Computed values

Formula & Symmetry & Case & Method & Remark & Result & observed \\
\hline
C2H & R-3m & - & derived from a calculation of effective masses (r2SCAN on HSE06+D3's structure, without spin-orbit coupling) & - & mean hole mass within the layers in r2SCAN 0.48 mₑ & - \\
Tl2TeCl6 & Fm-3m, #225 & - & DFT (r2SCAN) & - & formation energy -0.97 eV/atom & - \\
half-Heusler SnPdZr & - & - & DFT (r2SCAN) & - & electron mass in the lightest direction 0.58 mₑ; electron mass in the heaviest direction 0.58 mₑ; density-of-states mass of the electrons 1.54 mₑ; electrons' distance to the next band at their edge 0.90 eV; electrons' least distance to the next band, among the states near their edge 0.89 eV; hole mass in the lightest direction 0.76 mₑ & - \\
D022-Ga3Ti & - & - & r2SCAN+rVV10, from the Fermi surface & - & mean plasma frequency 4.85 eV & - \\
vanadium aluminum carbide MAX phase & P63/mmc, #194 & - & r2SCAN+rVV10 & - & formation energy -0.60 eV/atom & formation enthalpy -188.3 kJ/mol (298 K, from measured equilibrium temperature) \\
antiperovskite Mg3AsN & - & - & hybrid DFT (HSE06) & - & theoretical band gap 2.31 eV & - \\
Ca3K2Si3O10 & P-1, #2 & - & DFT (r2SCAN) & - & formation energy -3.07 eV/atom & - \\
Li3Sn & P63/mmc & - & DFT (r2SCAN) & - & density 2.84 g/cm³; energy above competing phases 99 meV/atom; cohesive energy 2.33 eV/atom; states at Fermi level 0.47 per eV per atom & - \\
CaSnAs2O8 & C2/m, #12 & - & DFT (r2SCAN) & - & volume 13.6 Å³/atom & - \\
ZnGa2SiN4 & I-42m & - & evGW0 from r2SCAN & - & least direct gap by evGW0 4.46 eV & - \\
Ga18Cs2Se19 & P-6, #174 & - & r2SCAN+rVV10 & - & density 4.11 g/cm³; energy above competing phases 37 meV/atom; cohesive energy 3.48 eV/atom; states at Fermi level 0.00 per eV per atom & - \\
NaZnNb3O9 & Cc & - & DFT (r2SCAN) & - & formation energy -2.64 eV/atom & - \\
Tl2ZrP2O8 & P-3, #147 & - & DFT (r2SCAN) & - & density 5.19 g/cm³; energy above competing phases 16 meV/atom; cohesive energy 5.49 eV/atom & - \\
Ta2BiCsO7 & Pmc21, #26 & - & hybrid DFT (HSE06) & without LO-TO splitting & highest zone-center phonon frequency 961 cm-1 & - \\
Ru2HoSi2 & I4/mmm, #139 & - & DFT (r2SCAN) & - & volume 16.4 Å³/atom & volume 16.37 Å³/atom (diffraction) \\
sodium hydrogen fluoride & R-3m, #166 & - & r2SCAN+rVV10 & - & volume 11.4 Å³/atom & volume 11.98 Å³/atom (diffraction) \\
LaNaSb2 & P4/nmm, #129 & element: Sb & DFT (r2SCAN) & - & mean screening shift of Sb 3d5/2 0.19 eV & - \\
NaYPd2Sb2 & P63/mmc & - & DFT (PBEsol) & - & density 7.64 g/cm³; states at Fermi level 0.47 per eV per atom & - \\
aluminium oxyiodide & Pmmn, #59 & - & DD-r2SCANH with spin-orbit coupling & - & theoretical band gap 4.04 eV & - \\
Tl3Ca4F2 & I4/mmm, #139 & - & r2SCAN+rVV10 & - & density 6.39 g/cm³; energy above competing phases 33 meV/atom; cohesive energy 3.72 eV/atom; states at Fermi level 0.46 per eV per atom & - \\
SnPtSe & Pca21, #29 & - & DFT (r2SCAN) & - & share of the lattice thermal conductivity that is tunnelling between modes at 300 K by the Boltzmann equation in r2SCAN 1 %; ratio of the lattice thermal conductivity in r2SCAN at 300 K in the best direction to that in the worst 1.3; lattice thermal conductivity in r2SCAN at 300 K in the worst direction 8.50 W/(m K); mean width of the phonons, as a share of their frequency, in r2SCAN at 300 K 0.4 %; lattice thermal conductivity in its best direction at 300 K by the Boltzmann equation in r2SCAN 11.01 W/(m K); free path beyond which half of the heat is carried at 300 K by the Boltzmann equation in r2SCAN 114.3 nm & - \\
SnHfLi & P63/mmc, #194 & - & DFT (r2SCAN) & - & volume 18.9 Å³/atom & - \\
SnTiZr & I4/mmm, #139 & - & DFT (PBE) & - & density 6.76 g/cm³; energy above competing phases 15 meV/atom; cohesive energy 5.32 eV/atom; states at Fermi level 0.73 per eV per atom & - \\
TiTa4W & P4/mmm & - & r2SCAN+rVV10 & - & net magnetic moment 0.00 μB/atom & - \\
NbS2ICl & C2/m, #12 & - & r2SCAN, of the electrons alone & - & birefringence 0.451; refractive index 2.461 & - \\
Cs4BeSb2 & R-3m & - & r2SCAN+rVV10 with independent particles and r2SCAN+rVV10's gap & - & electronic permittivity by independent particles 5.55; spread of the onset of absorption between polarisations 0.02 eV & - \\
cesium metagermanate & C2/m, #12 & - & r2SCAN+rVV10 & - & volume 23.8 Å³/atom & Cs2GeO3 (P21/c): volume 22.51 Å³/atom (diffraction) \\
OsRuB2 & P-6m2, #187 & - & DFT (r2SCAN) & - & net magnetic moment 0.00 μB/atom & - \\
Rb2PtCl6 & Fm-3m & - & r2SCAN+rVV10 & - & net magnetic moment 0.00 μB/atom & - \\
AuRbH2 & P63/mmc, #194 & - & DFT (r2SCAN) & - & change of the mean refractive index with pressure 53.40 10⁻³ per GPa; largest stress-optic coefficient 28.05 per TPa; largest acousto-optic figure of merit for longitudinal sound 87.2 10⁻¹⁵ s³/kg & - \\
monocalcium aluminate & P63, #173 & - & a learned potential, harmonic, on a structure that the potential relaxed and DFT didn't & - & lowest optical phonon at Γ (negative if imaginary) by a learned potential 57 cm⁻¹; highest phonon at Γ without the LO shift by a learned potential 908 cm⁻¹; lowest phonon among the waves that double the cell (negative if imaginary) by a learned potential 51 cm⁻¹; most imaginary phonon (negative, or 0 if there is none) by a learned potential 0 cm⁻¹; top of the phonon spectrum by a learned potential 947 cm⁻¹; mean phonon frequency by a learned potential 448 cm⁻¹ & - \\
MgK2Rb2P2 & R-3m, #166 & - & hybrid DFT (HSE06) & - & theoretical least direct gap 1.25 eV & - \\